DFT results

SnSi7 in P-4m2 was studied in LDA, where its theoretical minimum vertical band gap equals 0.278 eV.

SnGeSi₂O₈ in Cmmm was studied in LAK, where its theoretical minimum vertical band gap equals 3.653 eV.

Within LDA, an atomically thin sheet of BaIn₂Te₄ (barium indium telluride) (in the BaBi₂Te₄ lattice) is found to have a theoretical minimum vertical band gap of 0.805 eV.

Within PBE0@PBE, Ge5SiN8 in I-4 is found to have a theoretical minimum vertical band gap of 4.363 eV.

ordered Ge₀.₂₅Si₀.₇₅ in P-4m2 was studied in HSE06, where its theoretical minimum vertical band gap equals 1.292 eV.

Within HSE06, YScAl₂O₆ (yttrium scandium aluminum oxide) in P-3m1 ((10-10) plane strained biaxially by +1.2%) is found to have a theoretical minimum vertical band gap of 5.891 eV.

Within PBEsol, HfWO₅ (hafnium tungsten oxide) in Pm is found to have a theoretical minimum vertical band gap of 0.695 eV.

zinc-blende CdTe was studied in PBE+D3(BJ), where its theoretical minimum vertical band gap equals 0.719 eV. When it is measured, the band gap is 1.59 eV (single crystal, 0 K, band-edge photoluminescence).

Within HSE06@PBE, K₂TaNbO₆ (potassium tantalum niobium oxide) in Fm-3m is found to have a theoretical minimum vertical band gap of 3.617 eV.

In4GaP5 in Imm2 (+1.5% uniaxial strain along [001]) was studied in PBE+D3(BJ), where its theoretical minimum vertical band gap equals 0.714 eV. Measurements on unstrained Ga0.2In0.8P (alloy, F-43m) find a band gap of 1.54 eV (single crystal, 300 K, direct, absorption).

Mo₃WSe₃S₃Te₂ in Pm was studied in LAK, where its theoretical minimum vertical band gap equals 0.753 eV.

Within HSE06, ScAl3B2N6 in P1 is found to have a theoretical minimum vertical band gap of 4.017 eV.

Within HSE06+D3(BJ), MgCd₂HgTe₄ (magnesium cadmium mercury telluride) in Cm (+2.4% uniaxial deformation along [001], cell otherwise fixed) is found to have a theoretical minimum vertical band gap of 1.405 eV.

Within GW (G0W0 from PBEsol), ScGaO₃ (scandium gallium oxide) in R32 is found to have a theoretical minimum vertical band gap of 5.407 eV.

Within PBE0@PBE, HfSSe in R3m is found to have a theoretical minimum vertical band gap of 2.615 eV.

Li2Ga2Se3S in Cm was studied in rSCAN, where its theoretical minimum vertical band gap equals 0.231 eV.